Relaxed structures from a DFT study of InGaZnO4 (R3m) with W on 11.1% of the Zn sites (1.4×10²¹ cm⁻³); crystal with Ga and Zn in separate layers, periodic array of neutral dopants, at the undoped r2SCAN lattice

They can include metastable forms, forms that only their symmetry keeps from distorting, and reference structures, such as a clean host or a free molecule. Many lattices were held, and may come from another functional.

A doped cell (9 Ga, 9 In, 36 O, 1 W and 8 Zn atoms, net moment 2 μB), relaxed in r2SCAN on the undoped crystal's lattice:
63
Lattice="-4.966 8.6013 0 9.932 0 0 4.966 -0.9557 -8.5883" pbc="T T T"
W 4.966 4.785 -8.47
O 3.328 3.823 -8.116
O 6.604 3.823 -8.116
O 4.966 6.683 -8.104
O 4.966 0.952 -8.043
O 8.285 0.954 -8.033
O 11.578 0.954 -8.033
O 9.932 3.802 -8.036
O 1.655 6.698 -8.034
O 8.277 6.698 -8.034
O 4.966 4.777 -6.287
Ga 4.966 0.96 -6.067
Ga 8.28 0.955 -6.054
Ga 11.584 0.955 -6.054
O 3.305 1.928 -6.138
O 6.627 1.928 -6.138
O 9.932 1.91 -6.072
Ga 9.932 3.815 -6.054
O 1.671 4.762 -6.137
O 8.261 4.762 -6.137
Ga 1.656 6.689 -6.057
Ga 8.276 6.689 -6.057
O 0 7.647 -6.071
O 3.327 7.636 -6.113
O 6.605 7.636 -6.113
Ga 3.285 3.801 -5.966
Ga 6.647 3.801 -5.966
Ga 4.966 6.723 -5.956
O 1.672 0.947 -4.114
O 8.26 0.947 -4.114
O 4.966 0.983 -4.128
O 3.355 3.84 -4.081
O 6.577 3.84 -4.081
O 0 3.855 -4.105
O 4.966 6.639 -4.069
O -1.655 6.666 -4.106
O 1.655 6.666 -4.106
In 9.932 1.906 -3.058
In 0 7.665 -3.091
In 3.315 1.903 -3.019
In 6.617 1.903 -3.019
In 1.669 4.77 -3.03
In 8.263 4.77 -3.03
In 3.305 7.645 -3.016
In 6.627 7.645 -3.016
In 4.966 4.774 -2.913
O 3.328 -0.014 -1.981
O 6.604 -0.014 -1.981
O 9.932 0.001 -1.981
O 4.966 2.842 -1.954
O 1.652 2.866 -1.985
O 8.28 2.866 -1.985
O 0 5.744 -1.9
O 3.287 5.741 -1.945
O 6.645 5.741 -1.945
Zn 3.251 0.046 -0.037
Zn 6.681 0.046 -0.037
Zn 9.932 0 -0.019
Zn 1.667 2.782 -0.036
Zn 8.265 2.782 -0.036
Zn 4.966 2.854 -0.002
Zn 3.379 5.767 0.001
Zn 6.552 5.767 0.001
